Calculated properties

TiScNO2 (space group I2_12_12_1) by r2SCAN -> formation energy -2.9 eV/atom
calcium zirconium chloride CaZrCl6 (space group Fm-3m) by r2SCAN -> formation energy -2.3 eV/atom
Hf5C (space group R-3m) by optPBE-vdW -> formation energy -0.3 eV/atom
ZnAg2SiO4 (space group Pc), uniaxially strained by -1% along [001] by PBEsol -> volume 13 Å³/atom; vs experiment: unstrained ZnAg2SiO4 (Pc): volume 12.98 Å³/atom (diffraction)
lanthanum hafnium platinum germanide LaHfPt2Ge2 (space group P-3m1) by SevenNet-l3i5 (machine-learned potential) -> lowest optical phonon at the zone centre (negative if imaginary) -56.10 cm⁻¹
strontium calcium titanium oxide SrCaTi2O6 (space group Pmc2_1) by rigid-ion Morse (force field) -> volume 12 Å³/atom
sodium tellurate (space group I4/mmm) by AFQMC -> cohesive energy 3.679 eV/atom
BaCu2 intermetallic (space group P6/mmm), lattice fixed to that of BaAu2 by PBEsol -> lowest optical phonon at the zone centre (negative if imaginary) 53.67 cm⁻¹